Simulation summary

CeCs$_{2}$I$_{4}$Cl$_{2}$ [I4/mmm] | r²SCAN | mass density 4.09 g/cm3 | energy above the lowest-energy combination of other phases 31 meV per atom | cohesive energy 3.28 eV per atom
V$_{3}$KO$_{5}$ [P2$_{1}$] | r2SCAN+U | formation energy from the elements -2.40 eV per atom
SrBaS$_{4}$ [C2/m] | r2SCAN+rVV10 | mass density 3.51 g/cm3 | energy above the lowest-energy combination of other phases 124 meV per atom | cohesive energy 4.33 eV per atom
ThTe$_{2}$ [P$\bar{3}$m1], compare: structure | LDA against the same structure | LDA energy relative to the lower-energy structure reported for its trial 155 meV per atom
WCCl [Pmmn] | r2SCAN+rVV10 | V/N 16.7 Å³/atom
TiCrO$_{3}$ [P$\bar{1}$] | r2SCAN+U | mass density 4.79 g/cm3 | energy above the lowest-energy combination of other phases 22 meV per atom
ThBeO$_{3}$ [Pm$\bar{3}$m] | r²SCAN | V/N 9.7 Å³/atom
FeMnTlS$_{3}$ [Pmm2] | r²SCAN | V/N 22.5 Å³/atom
MoAgK$_{2}$F$_{6}$ [Fm$\bar{3}$m] | r2SCAN+U (remark: the magnetic order is undecided) | largest atom-resolved magnetic moment 1.73 μ_B | net magnetization 0.20 T | E(lowest non-FM order) − E(FM) 0.0 meV per magnetic atom
C$_{3}$N$_{3}$Cl$_{9}$ [R3] | PBE+D3 | mass density 1.69 g/cm3
BeSrSi$_{2}$N$_{4}$ [P$\bar{6}$2c] | G0W0 with the Bethe-Salpeter equation (from r2SCAN) | calculated optical bandgap at the G0W0/BSE level 4.44 eV | lowest G₀W₀-BSE excitation energy at Q = 0 4.44 eV | calculated exciton binding energy E$_{b}$ accounted for in the optical band gap 0.29 eV
Pd$_{5}$Mg$_{4}$ [I4/mmm] | r²SCAN | V/N 15.5 Å³/atom
Fe$_{3}$Zr$_{2}$Si [R$\bar{3}$m] | GGA-PBE | V/N 14.4 Å³/atom
Al$_{2}$SiO$_{2}$N$_{2}$ [R3m] | HSE | calculated energy band gap 4.77 eV [lab value: Al2SiO2N2 (beta-sialon, P63/m): band gap = 5.0 eV (ceramic)]
YP$_{3}$O$_{9}$ [Cc] | r2SCAN0 | V/N 14.7 Å³/atom [lab value: YP3O9 (P21/m): volume = 14.33 Å³/atom (diffraction)]
PtIr$_{2}$Mg$_{5}$ [P4/nmm] | r²SCAN | magnetic moment 0.00 Bohr magnetons per atom
AuScO2 [R-3m] | GGA-PBEsol | V/N 13.5 Å³/atom
PbKIO$_{6}$ [P312] | HSE | calculated energy band gap 3.10 eV
FeV [Pm$\bar{3}$m] | r²SCAN | calculated energy band gap 0.00 eV
AuCa$_{2}$LiP$_{2}$ [P$\bar{6}$m2] | r2SCAN+rVV10 | V/N 19.9 Å³/atom
Cr$_{2}$LaSrO$_{6}$ [P1] | r2SCAN+U | calculated smallest direct gap 0.28 eV
Pb$_{4}$Zn$_{3}$Li$_{8}$ [P$\bar{4}$3m] | the learned potential PET-MAD, at its own relaxed structure and not DFT's | equilibrium volume V$_{0}$ from a machine-learned potential 18.65 Å³/atom | energy of formation ΔE$_{f}$ from a machine-learned interatomic potential -0.288 eV per atom | ΔE above competing phases (ML potential) 36 meV per atom
K2NaLi(O2)2 [C2] | r²SCAN | magnetic moment 0.00 Bohr magnetons per atom
perovskite VKF$_{3}$ | r2SCAN+U | calculated smallest direct gap 2.96 eV
Gd$_{2}$BaF$_{8}$ [C2/m] | HSE | calculated energy band gap 9.32 eV
Sc$_{2}$Na$_{2}$Sb$_{2}$O [I4/mmm] | r2SCAN+rVV10 | magnetic moment 0.00 Bohr magnetons per atom
In$_{2}$IrLi [Fm$\bar{3}$m] | GGA-PBE | formation energy from the elements -0.30 eV per atom
UCoNi [Cmcm] | r²SCAN | magnetic moment 0.20 Bohr magnetons per atom
Mg2MnPBr3 [P-3m1] | r2SCAN+rVV10 | formation energy from the elements -1.32 eV per atom
K$_{2}$O [P4/n], no spin | r²SCAN | calculated energy band gap 1.88 eV
PdVAsO6 [P312] | r2SCAN+U | magnetic moment 0.00 Bohr magnetons per atom
K3Na2Se4I [R-3m] | r²SCAN | electronic part of the relative permittivity at the r²SCAN level 3.37